With AFQMC on the volume (with the RPA's size correction), we obtain for NaMgAs in F-43m a B_AFQMC of 45.6 GPa, an equilibrium volume V0 from auxiliary-field QMC of 22.87 A^3/atom and an AFQMC volume correction of 0.2 %. In the lab, NaMgAs (P4/nmm) shows a volume of 23.26 Å³/atom (diffraction).
With AFQMC on the volume (with the RPA's size correction), we obtain for the lithium silver selenide Li3AgSe2 in Ibam, orthorhombic a B_AFQMC of 34.6 GPa, an equilibrium volume V0 from auxiliary-field QMC of 19.54 A^3/atom and an AFQMC volume correction of -1.1 %.
Calculations on the zinc tin sulfide Zn2SnS4 in I-42m, tetragonal with AFQMC on the volume (with the RPA's size correction) yield a B_AFQMC of 41.2 GPa, an equilibrium volume V0 from auxiliary-field QMC of 22.29 A^3/atom and an AFQMC volume correction of -1.1 %.
With AFQMC on the volume (with the RPA's size correction and r2SCAN's curve), we obtain for α-AlF3 in R-3c a B_AFQMC of 37.2 GPa and an equilibrium volume V0 from auxiliary-field QMC of 11.13 A^3/atom. Experiment gives AlF3 (R-3c) a bulk modulus of 53.06 GPa (powder, 295 K, diamond-anvil X-ray diffraction) and a volume of 10.90 Å³/atom (diffraction).
With AFQMC on the volume (with the RPA's size correction), we obtain for the strontium zinc nitride SrZn2N2 in P-3m1, trigonal a B_AFQMC of 120.5 GPa, an equilibrium volume V0 from auxiliary-field QMC of 13.50 A^3/atom and an AFQMC volume correction of 0.6 %.
Calculations on Al3BC3 in P6_3/mmc, hexagonal with AFQMC on the volume (with the RPA's size correction) yield a B_AFQMC of 160 GPa, an equilibrium volume V0 from auxiliary-field QMC of 11.46 A^3/atom and an AFQMC volume correction of 0.9 %. In experiments on Al3BC3 (phase not stated), the bulk modulus is 123 GPa (ceramic).
Calculations on Ba3AsN in Pm-3m, cubic with AFQMC on the volume (with the RPA's size correction and r2SCAN's curve) yield a B_AFQMC of 45.2 GPa and an equilibrium volume V0 from auxiliary-field QMC of 31.69 A^3/atom.
Calculations on Ga2Se2S in Imm2, orthorhombic with AFQMC on the volume (with the RPA's size correction and r2SCAN+rVV10's curve) yield a B_AFQMC of 39.6 GPa and an equilibrium volume V0 from auxiliary-field QMC of 23.47 A^3/atom.
With AFQMC on the volume (with the RPA's size correction), we obtain for SrAlSi5O2N7 in P1, triclinic a B_AFQMC of 148.9 GPa, an equilibrium volume V0 from auxiliary-field QMC of 12.21 A^3/atom and an AFQMC volume correction of 0.0 %.
Calculations on Sr2MgWO6 in I4/m with AFQMC on the volume (with the RPA's size correction) yield a B_AFQMC of 144.5 GPa, an equilibrium volume V0 from auxiliary-field QMC of 12.30 A^3/atom and an AFQMC volume correction of -0.6 %.
With AFQMC on the volume (with the RPA's size correction and r2SCAN's curve), we obtain for Sr3BiN in Pm-3m a B_AFQMC of 47.1 GPa and an equilibrium volume V0 from auxiliary-field QMC of 28.16 A^3/atom.
With AFQMC on the volume (with the RPA's size correction), we obtain for the magnesium zinc phosphide Mg2ZnP2 in P3m1, trigonal a B_AFQMC of 66.5 GPa, an equilibrium volume V0 from auxiliary-field QMC of 18.29 A^3/atom and an AFQMC volume correction of 0.0 %.